Calculated properties

Ir4Co (space group I4/m); GGA-PBEsol; volume 13 Å³/atom
CuSe2Cl (space group No. 14); rVV10; volume 24 Å³/atom
Zn6TeS5 (space group No. 157); HSE; volume 21 Å³/atom
Au6CuAgSn6 (space group R3); HSE; volume 23 Å³/atom
Ba2Ni2Si3Ge (space group No. 6); GGA-PBEsol; volume 20 Å³/atom
MoW3Te8 (space group Pm); rVV10; volume 27 Å³/atom
SnGePt2O8 (space group No. 71); WC; volume 11 Å³/atom
NbMo4 (space group No. 87); GGA-PBEsol; volume 16 Å³/atom
LaLuO3 (space group No. 156); r²SCAN; volume 15 Å³/atom
AgCuIn2S4 (space group No. 121); HSE; volume 23 Å³/atom
ZrIBr2 (space group No. 63); vdW-DF2; volume 36 Å³/atom
Rb3Tl2AgO2S (space group No. 115); MACE-MPA-0 (machine-learned potential); volume 31 Å³/atom
BaCu2Sb2Se6 (space group No. 2); r²SCAN; volume 32 Å³/atom
LaScZn2 (space group No. 123); r²SCAN; volume 22 Å³/atom
Mo3Co5 (space group No. 65); HSE; volume 12 Å³/atom
Nb3S4 (space group No. 176); GGA-PBEsol; volume 19 Å³/atom
MgZnSi2Sb2As2 (space group No. 5); LDA; volume 25 Å³/atom
ordered Cd0.6Hg0.4Se (space group No. 160); Stillinger-Weber (force field); volume 28 Å³/atom
SrTiB4 (space group Cmmm); PET-OMat-S (machine-learned potential); volume 11 Å³/atom
NiRu2Si2 (space group No. 51); MACE-MPA-0 (machine-learned potential); volume 14 Å³/atom
MgZn2In2O6 (space group No. 8); r2SCAN+D4; volume 13 Å³/atom
MgZnGe2P4 (space group No. 82); GGA-PBEsol; volume 21 Å³/atom
CaPdGe (space group No. 14); r2SCAN+rVV10; volume 20 Å³/atom
Cs2MgPbAsP (space group No. 25); r²SCAN; volume 34 Å³/atom
TiVO4 (space group Pmma); GGA-PBEsol; volume 11 Å³/atom
Ga4Al2AsSb5 (space group C2); GGA-PBEsol; volume 28 Å³/atom
NbSn2 (space group No. 140); MACE-MPA-0 (machine-learned potential); volume 23 Å³/atom; vs lab value: NbSn2 (Fddd): volume 22.19 Å³/atom (diffraction)
CdHg6SeS6 (space group No. 44); HSE; volume 26 Å³/atom
Au6AgIn2 (space group No. 136); r²SCAN; volume 18 Å³/atom
LiCu2AgCl4 (space group No. 82); SOGGA; volume 20 Å³/atom
Mg2AuSn (space group P4/mmm); GGA-PBEsol; volume 20 Å³/atom
AgZn2GaO4 (space group No. 42); HSE; volume 13 Å³/atom